Computed values

| compound | space group | system | method | remark | calculated band gap [eV] | experiment |
|---|---|---|---|---|---|---|
| chalcopyrite AgGaS2 | I-42d | (110) surface, 8.0 Å film | HSE06@PBE | - | 2.87 | bulk AgGaS2 (I-42d): band gap 2.58 eV |
| GaAlO3 | R32 | - | DFT (PBE) | - | 4.12 | GaAlO3 (alloy, R-3c): band gap 6.45 eV (film, XPS energy-loss onset) |
| Ga<sub>6</sub>As<sub>5</sub>N | P31m | - | PW91 | - | 0.00 | - |
| InGa<sub>4</sub>As<sub>4</sub>Sb(11-20) surface | R3m | 4.1 Å film | HSEsol | - | 2.05 | - |
| Fe-Mo compound FeMo<sub>2</sub> | P-3m1 | (11-20) surface, 8.7 Å film | PW91 | - | 0.00 | - |
| Mg<sub>2</sub>SnSiN<sub>4</sub>(100) surface | I-4 | 11.8 Å film | DFT (r2SCAN) | - | 0.00 | - |
| GeSi2N4 | P21/m | - | PBE0@PBE | - | 5.73 | - |
| SnGe2N4 | P21/m | (010) surface, 4.8 Å film | HSE06@PBE | - | 0.92 | - |
| SrGeTeS6 | P312 | - | HSEsol | - | 0.68 | - |
| IrInBi | F-43m | (110) surface, 11.4 Å film | DFT (r2SCAN) | - | 0.00 | - |
| nickel boride (NiB) | Cmcm | (001) surface, 5.9 Å film | DFT (PBEsol) | - | 0.00 | bulk NiB (Cmcm): band gap 0 eV (metallic, no gap) |
| BiSbS<sub>3</sub> | Cm | 2D slab, 2 layers | hybrid DFT (HSE06) | - | 1.49 | - |
| indium gallium phosphide (InGaP<sub>2</sub>) | P3m1 | (11-20) surface, 10.0 Å film | hybrid DFT (HSE06) | - | 2.11 | bulk Ga0.5In0.5P (alloy, F-43m): band gap 1.9 eV (298 K, direct, random alloy (disordered Ga/In)) |
| rhombohedral InSe | - | - | DFT (LDA) | doubtful: the gap is so narrow that the bands may be crossed or inverted | 0.09 | band gap 1.32 eV (rhombohedral, indirect) |
| tin sulfide (SnS<sub>2</sub>) | Fd-3m | (001) surface, 10.4 Å film | PBE+D3 | - | 0.93 | SnS2 (P-3m1): band gap 2.22 eV (single crystal, n-type, grown by chlorine vapor transport) |
| β-Si3N4 | P63/m | (0001) surface, 4.4 Å film | HSE06@PBE | - | 2.66 | bulk Si3N4 (c (cubic), Fd-3m): band gap 4.8 eV |